Computed values

1. ordered In0.5Ga0.5Se [P3m1], neutral selenium-site vacancy (site 1 of 6), cell size N_atoms = 36: r2SCAN+D3(BJ) average nearest-neighbor outward relaxation at the defect site -0.290 Å, max. displacement of host atoms 0.290 Å
2. AlB3N2P2 [Imm2]: DFT-PBE (remark: doubtful) harmonic average of the effective mass of holes over crystal directions 0.927 m_e
3. ordered Ga0.8Al0.2P0.2As0.8 [Cm]: DFT-PBEsol lattice parameter a 13.17 Å, b-axis lattice constant 3.973 Å, lattice parameter c 9.730 Å
4. LaRh2InSb [I4mm], (100) face, 4.4 Å thick film: DFT-PBEsol density of states within about 0.2 eV of the Fermi energy 0.547 states/eV per atom
5. α-titanium monoxide [C2/m], (100) face, 5.3 Å thick film: DFT-r2SCAN (remark: doubtful: it includes the strain energy of another functional's geometry) E_surf 2.50 J m-2
6. PtTe2 [P-3m1], neutral H interstitial, 27-atom cell, Pt-rich: r2SCAN+SOC (remark: doubtful: it includes the strain energy of another functional's geometry) defect formation energy 0.86 eV
7. ordered CdS0.8Se0.2 [R3m], (11-20) face, 6.2 Å thick film: DFT-r2SCAN mean NN distance 2.499 Å, distance between the top and bottom atomic planes of the slab 4.732 Å, closest atom–atom distance 2.461 Å
8. AlInSb2 [P4/mmm]: DFT-PBE (remark: doubtful) density of states within about 0.4 eV of the Fermi energy 0.531 states/eV per atom
9. 3R-tungsten disulfide, nanosheet, 1-layer slab: DFT (LDA) ionization potential 5.93 eV [observed: WS2 (R3m): ionisation energy = 5.74 eV (film, 1 layer)]
10. ordered Hf0.5Zr0.5O2 [Pc]: HSE06@PBE calculated widest band gap in the vicinity of the Fermi level 5.676 eV, calculated energy gap between occupied and unoccupied states 5.676 eV
11. ordered In0.5GaAl0.5O3 [Cm], neutral aluminum antisite on the gallium site (6-fold site), 30-atom cell, μi = μi(pure element): DFT-PBE (remark: doubtful: it includes the strain energy of another functional's geometry) defect formation energy -3.07 eV
12. Na2LiSbO4 [P-6m2], neutral Li-on-Na antisite, under -1% of biaxial strain in the (0001) plane (on the ordered crystal's own axes), 32-atom cell: DFT-PBEsol average nearest-neighbor outward relaxation at the defect site -0.175 Å, max. displacement of host atoms 0.218 Å
13. ordered CdS0.5Se0.5 [P4/mmm], (110) face, 11.0 Å thick film: WC (remark: doubtful: it includes the strain energy of another functional's geometry) E_surf 0.30 J m-2
14. K2NaTaNb2O9 [Pm]: DFT-r2SCAN (remark: doubtful) harmonic average of the effective mass of holes over crystal directions 1.617 m_e
15. ordered Sb2S1.5Te1.5 [Cm], (010) face, 8.2 Å thick film: DFT-PBEsol ionization potential 4.98 eV
16. L12 Fe3Ge, (111) face, 4.2 Å thick film: DFT (LDA) net magnetization 1.82 Bohr magnetons per atom